* tungsten diarsenide (C2/m), (001) biaxial strain, ε = -1%: r²SCAN (remark: without LO-TO splitting) highest zone-center phonon frequency 305 cm-1
* Sr2IrCd (Cm), +2.25% biaxial strain in the (001) plane, other dimensions held: r²SCAN lowest optical phonon at the zone centre (negative if imaginary) 73.74 cm⁻¹
* RaSrBiAsO6 (R3): r²SCAN formation energy -2.06 eV/atom
* Sc3Co2Ga (P4/mmm): LDA net magnetic moment 0.07 μB/atom
* ScGa (Cmcm): PET-OMat-S (machine-learned potential) volume 20.2 Å³/atom; vs measured: volume 19.98 Å³/atom (diffraction)
* CsNa2Bi (Pmmn), at 6 GPa: PBEsol volume 27.0 Å³/atom
* InGa5BAs7 (R3m): GFN1-xTB (tight binding) bulk modulus 65 GPa
* Ir2PdCd3 (Cmmm): PBEsol volume 16.2 Å³/atom
* La3Au3Sb2AsH3 (R3): PET-MAD-S 1.6 (machine-learned potential) transverse speed of sound in a polycrystal 1.789 km/s, elastic Debye temperature 218.9 K
* CsRbLi4P2 (Pmm2): PBEsol volume 23.8 Å³/atom
* SiSn (P63mc), at 4 GPa: GFN1-xTB (tight binding) volume 26.0 Å³/atom
* Al3As3Si3SeS2 (P31m): HSE06+D3 volume 23.3 Å³/atom
* CaNi2P4 (I4/mmm): SevenNet-0 (machine-learned potential) elastic constant C44 13.81 GPa, Poisson's ratio (Hill average) 0.427, longitudinal speed of sound in a polycrystal 5.716 km/s, transverse speed of sound in a polycrystal 2.034 km/s, elastic Debye temperature 268.9 K
* SrCa3S4 (Cmmm): MACE-MPA-0 (machine-learned potential) lowest optical phonon at the zone centre (negative if imaginary) 97.59 cm⁻¹
* Hg4STe3 (C2/m): mBEEF (remark: doubtful: it includes the strain energy of another functional's geometry) formation energy 0.01 eV/atom
* γ-GeSi2N4: PBEsol lowest optical phonon at the zone centre (negative if imaginary) 258.2 cm⁻¹, mean lattice thermal conductivity at 300 K 89.09 W/(m K), mean lattice thermal conductivity at 300 K with a single isotope of each element 98.01 W/(m K)
* La3PS2 (Immm): HSE06 elastic Debye temperature 331.9 K
* KTlO (R-3m): rev-vdW-DF2 mean electron effective mass 0.30 m_e
* TiRu2IrAl2 (Cmmm): r2SCAN+SOC density of states within about 0.2 eV of the Fermi level 0.328 states/eV per atom
* HfTi3O8 (C222): PBEsol+U calculated band gap 2.62 eV
* ScInN2 (P4/nmm): PBEsol mean electron effective mass 0.30 m_e
* TiV2C2 (R-3m): PET-OMAD-S (machine-learned potential) (remark: without LO-TO splitting) highest zone-center phonon frequency 667 cm-1
* Ba2InPO6 (Fm-3m), (001) biaxial strain, ε = +2.25%: LDA energy relative to the unstrained cell 11.32 meV/atom, mean in-plane stress, positive in tension 6.382 GPa
* strontium thioaluminate (I422), +1.6% equibiaxial strain in (110), other strain components zero: PBEsol static dielectric constant 9.9
* PtZn2Al (P4/mmm): r²SCAN volume 14.2 Å³/atom
* CdGaAlSTeSe2 (P1): PBEsol mean electron effective mass 0.17 m_e
* LiScCuAl (F-43m), fixed LiScAuAl cell: r²SCAN mean distance to the nearest neighbour 2.772 Å, mean distance from the Cu site to its 8 nearest neighbours 2.772 Å
* NbWSe2Te2 (P3m1): rev-vdW-DF2 lowest optical phonon at the zone centre (negative if imaginary) 17.92 cm⁻¹
* In5GaAs3PSb2 (P1), (010) biaxial strain, ε = +1.2%: r²SCAN volume 29.4 Å³/atom
* VAu4 (C2/m): SevenNet-l3i5 (machine-learned potential) volume 17.4 Å³/atom
* RuCu2Al (F-43m): r²SCAN (remark: without LO-TO splitting) highest zone-center phonon frequency 315 cm-1
* Ga2AlSb3 (I-4m2): evGW0@r2SCAN calculated band gap 1.30 eV